Computed values

Task: estimate the r²SCAN result for orthorhombic Nb2O5 (Pmm2) (spin-paired calculation).
Answer: theoretical least direct gap 2.14 eV
Experimentally, Nb2O5 (orthorhombic T-phase, Pbam) has a band gap of 3.42 eV (powder, UV-vis spectroscopy).

Q: What does r2SCAN+rVV10 give for tetragonal Zr4TiTe4 (I4/m)?
A: The largest atomic moment is 0.49 μB, the magnetisation is 0.00 T, the size of the spin polarisation at Fermi level is 0.0 % and the lead of parallel spins over the best other order is -4 meV per magnetic atom.

Q: What does Boltzmann equation in PET-MAD, on a structure that the potential relaxed and DFT didn't give for Na2CuP (Cmcm) (temperature: 300)?
A: The mean lattice thermal conductivity at 300 K by the Boltzmann equation in a learned potential is 2.93 W/(m K), the lattice thermal conductivity in its best direction at 300 K by the Boltzmann equation in a learned potential is 3.87 W/(m K), the lattice thermal conductivity in its worst direction at 300 K by the Boltzmann equation in a learned potential is 2.45 W/(m K), the ratio of the best direction's lattice thermal conductivity to the worst's at 300 K by the Boltzmann equation in a learned potential is 1.58, the mean lattice thermal conductivity with one isotope of each element at 300 K by the Boltzmann equation in a learned potential is 2.94 W/(m K) and the mean width of the phonons, as a share of their frequency, at 300 K by the Boltzmann equation in a learned potential is 2.5 %.

Q: What does r²SCAN give for tetragonal TiOF2 (I4cm)?
A: The density is 3.04 g/cm³ and the cohesive energy is 5.80 eV/atom.
When TiOF2 (cubic, Pm-3m) is measured, the density is 3.09 g/cm³ (X-ray diffraction).